## triclinic CsRbHOCl in P1, (001) biaxial strain, ε = +1.5%
GW (G0W0@HSE06) results
calculated band gap: 6.02 eV

## monoclinic Sn5GeSi3C in Cm
PET-MAD-S 1.6 (machine-learned potential) results
shear modulus (Hill average): 35.52 GPa
Young's modulus (Hill average): 90.11 GPa
highest zone-centre vibration of the computed cell: 561.0 cm⁻¹
energy of mixing from Sn5GeSi4 and Sn5GeC4 in the Imm2 structure: 48.06 meV/atom
Poisson's ratio (Hill average): 0.269
Vickers hardness (empirical estimate): 5.363 GPa

## Cu4SnSiS6 in Cm
r2SCAN results
remark: doubtful
hole mass (harmonic mean over directions): 0.913 m_e

## monoclinic SrCa5Se6 in C2/m
HSE12+SOC results
calculated smallest direct gap: 3.915 eV
hole mass (harmonic mean over directions): 0.393 m_e

## LiLaSTe in P3m1
MACE-MPA-0 (machine-learned potential) results
remark: without LO-TO splitting
top optical phonon: 332 cm-1

## orthorhombic ReVB2 in Amm2
r2SCAN results
density of states within about 0.2 eV of the Fermi level: 0.464 states/eV per atom
mean Fermi velocity: 4.992 10⁵ m/s

## anatase (titanium(IV) oxide), +1.5% [100] uniaxial strain
r2SCAN results
remark: without LO-TO splitting
top optical phonon: 628 cm-1
expt.: unstrained TiO2 (anatase, I41/amd): highest zone-centre phonon = 639 cm⁻¹ (powder, Raman)

## AgCu2AsO4 in Pmn21
HSE06 results
calculated smallest direct gap: 0.594 eV

## V2PdSi2 in Immm, on the lattice of Ti2PdSi2
r2SCAN+SOC results
density of states within about 0.2 eV of the Fermi level: 0.598 states/eV per atom

## monoclinic CsRb2InBr4 in P2/m
PBEsol results
calculated band gap: 3.04 eV

## L12 Pt3Ga
BEEF-vdW results
lowest optical phonon at the zone centre (negative if imaginary): 83.12 cm⁻¹

## cubic TiAuIn in F-43m
WC results
mean electron mass: 0.55 m_e

## tetragonal ordered Hf0.5Zr0.5O2 in I-4m2
PET-OMat-S (machine-learned potential) results
volume: 14.4 Å³/atom

## cubic LiZrPdIn in F-43m
SevenNet-l3i5 (machine-learned potential) results
energy of formation: -0.56 eV/atom

## monoclinic Mg3ZnHg2O6 in Pm
r2SCAN results
volume: 11.8 Å³/atom

## monoclinic ZrPt2S2Se4 in C2/m
r2SCANh results
calculated smallest direct gap: 1.418 eV

## monoclinic Cu2Al in C2/m
SG4 results
density of states within about 0.2 eV of the Fermi level: 0.253 states/eV per atom

## tetragonal ordered GaP0.2As0.8 in I-4m2
HISS results
volume: 21.9 Å³/atom

## trigonal MgYAu2Cd2 in P-3m1
HSE12s results
volume: 21.5 Å³/atom

## Ta2VC3 in P4/mmm
PET-OMat-S (machine-learned potential) results
elastic constant C44: 154.0 GPa
Poisson's ratio (Hill average): 0.247
longitudinal speed of sound in a polycrystal: 6.895 km/s
transverse speed of sound in a polycrystal: 3.996 km/s
elastic Debye temperature: 600.4 K

## rhombohedral LaYSeP in R3m
HSE06 results
calculated band gap: 0.00 eV

## cubic Cd7Sn in Fm-3m, cell parameters taken from Ag7Sn
LDA results
density of states within about 0.2 eV of the Fermi level: 0.310 states/eV per atom

## Zr2RuGe in P21/m, on the lattice of Zr2CoGe
PBEsol results
density of states within about 0.2 eV of the Fermi level: 0.668 states/eV per atom

## rhombohedral Hg3Zn4Se7 in R3, cell parameters taken from Cd3Zn4Se7
r2SCAN results
lowest optical phonon at the zone centre (negative if imaginary): 28.70 cm⁻¹

## cubic La3ZrO in Pm-3m
HSE06 results
density of states within about 0.2 eV of the Fermi level: 0.762 states/eV per atom

## tetragonal Ra2AuInO4 in P4/mmm, (110) biaxial strain, ε = -0.75%
r2SCAN results
lowest optical phonon at the zone centre (negative if imaginary): 58.54 cm⁻¹

## hexagonal YIn3 in P6_3/mmc
r2SCAN+SOC results
volume: 24.7 Å³/atom
expt.: YIn3 (Pm-3m): volume = 24.33 Å³/atom (diffraction)

## monoclinic magnesium chromate(VI) in P2_1/c
r2SCANh+SOC results
calculated smallest direct gap: 4.035 eV

## tetragonal MgZrRh in P4/nmm
HSE06 results
calculated band gap: 0.00 eV

## rhombohedral Na3Ag3Sb2 in R-3m
PET-OMat-S+D3(BJ) (machine-learned potential) results
remark: without LO-TO splitting
top optical phonon: 228 cm-1

## Pd4InGaAl4 in C2/m
PET-OMat-S (machine-learned potential) results
shear modulus (Hill average): 46.87 GPa
Young's modulus (Hill average): 123.5 GPa
highest zone-centre vibration of the computed cell: 316.9 cm⁻¹
energy of mixing from Pd2GaAl2 and Pd2InAl2 in the P-3m1 structure: 3.727 meV/atom
Poisson's ratio (Hill average): 0.318
longitudinal speed of sound in a polycrystal: 5.032 km/s

## tetragonal In2GaNAs2 in I-4m2
PBEsol results
elastic constant C44: 43.46 GPa
Poisson's ratio (Hill average): 0.310
Vickers hardness (empirical estimate): 5.133 GPa
longitudinal speed of sound in a polycrystal: 4.559 km/s
transverse speed of sound in a polycrystal: 2.392 km/s
elastic Debye temperature: 286.1 K